DFT results

Calculations on Mn2AlB2 MAB phase (Cmmm) (+3% biaxial (001) strain at constant perpendicular cell length) with r²SCAN+rVV10 yield a mean density of states in a window of roughly ±0.2 eV centred on EF of 0.708 states/eV per atom, a spin polarisation in the vicinity of the Fermi level of -47.09 % and a largest single-site spin moment (m_max) of 2.285 μ_B. As measured, unstrained Mn2AlB2 (Cmmm) has an ordered moment of 0.71 μB (for Mn, at 1.6 K, by neutron diffraction).
Calculations on NaGaAs (C2/m) with DFT (r2SCAN) yield a volume per atom of 23 Å³/atom.
With HSE06+D3, we obtain for InSbS4 (P2/m) (-1.5% uniaxial strain along [010]) a distance from indium to the furthest atom in its first coordination sphere of 2.650 Å and a mean transverse normal strain of 0.372 %.
With DFT (r2SCAN), we obtain for Sr2PdPtH8 (C2/m) a Sr-site bond length averaged over the 12 nearest neighbours of 2.708 Å.
With DFT (PBEsol), we obtain for LiNbO3-type MgTiO3 (R3c) (remark: without LO-TO splitting) a maximum zone-center phonon frequency (no LO-TO splitting) of 782 1/cm. In experiments on MgTiO3 (R-3), the highest zone-centre phonon is 714 cm⁻¹ (powder, 293 K, Raman spectroscopy).
Calculations on Mg2C (Fm-3m) with BLYP yield a volume per atom of 14 Å³/atom.
Calculations on MgScCu2 (P63/mmc) with DFT-LDA yield a mean density of states in a window of roughly ±0.2 eV centred on EF of 0.749 states/eV per atom.
With PET-MAD-S 1.6 (machine-learned potential), we obtain for Au2CdSnS3Te (Cm) a frequency of the lowest Γ-point optical mode (negative values denote imaginary frequencies) of 24.02 1/cm.
Calculations on Zr2AgZn (P4/mmm) with TPSS yield a volume per atom of 19 Å³/atom.
With DFT (PBEsol), we obtain for CdZn5SSe5 (Cm) a heat of formation of -0.7 eV atom⁻¹.
With GW (G0W0@r²SCAN), we obtain for cotunnite HfO2 a computed electronic band gap of 4.9 eV. Experimentally, HfO2 (phase not stated) has a band gap of 5.55 eV.
Calculations on Zr5Hg (P4/mmm) with TPSS yield a mean density of states in a window of roughly ±0.2 eV centred on EF of 1.135 states/eV per atom.
Calculations on HfZrPtS6 (P3m1) with rVV10 yield a heat of formation of -1.3 eV atom⁻¹.
With DFT (PBEsol), we obtain for In2Si (I4/mcm) a mean density of states in a window of roughly ±0.2 eV centred on EF of 0.397 states/eV per atom, a Drude ħω_p (rms average over x, y and z) of 9.042 eV, a ħω_p,ab of 8.564 eV, a c-axis Drude plasma frequency of 9.929 eV, a direction-averaged resistivity scaling figure of merit (ρ0λ) of 7.732 10⁻¹⁶ Ω m² and a product of resistivity and electron mean free path in the ab plane of 8.470 10⁻¹⁶ Ω m².
Calculations on Co4Ni2Al3In3 (I4/mmm) with BEEF-vdW yield a mean density of states in a window of roughly ±0.4 eV centred on EF of 0.603 states/eV per atom, a spin polarisation in the vicinity of the Fermi level of 2.48 %, a largest single-site spin moment (m_max) of 0.585 μ_B and a mixing energy relative to Co2NiAl3 and Co2NiIn3 in the P4/mmm structure of 91.74 meV/atom.
Calculations on BaPtZn (P63/mmc) (+1% strain applied along the [11-20] axis) with hybrid DFT (HSE06) (remark: without LO-TO splitting) yield a maximum zone-center phonon frequency (no LO-TO splitting) of 162 1/cm.
Calculations on Zn2TiSe2S2 (Fmm2) with DFT (r2SCAN) yield a frequency of the lowest Γ-point optical mode (negative values denote imaginary frequencies) of 68.20 1/cm.
Calculations on CdHgZn5Se7 (R3m) with hybrid DFT (HSE06) yield a heat of formation of -0.8 eV atom⁻¹.
Calculations on VZr2CN2 (Imm2) with TM yield a heat of formation of -1.3 eV atom⁻¹.
With DFT (PBEsol), we obtain for Pd2InAl (P4/mmm) a frequency of the lowest Γ-point optical mode (negative values denote imaginary frequencies) of 89.14 1/cm.
Calculations on InGaBi2S2 (Cm) with HSE06+D3(BJ) yield a computed electronic band gap of 0.8 eV.
With hybrid DFT (HSE06), we obtain for Ca2LaTaO6 (C2/m) an electron effective mass m* of 0.73 m₀.
With HSEsol, we obtain for BeZn3S4 (P-43m) (+0.8% strain applied along the [001] axis) a computed electronic band gap of 3.9 eV.
With hybrid DFT (HSE06), we obtain for Ta2Pt (I4/mcm) a computed electronic band gap of 0.0 eV.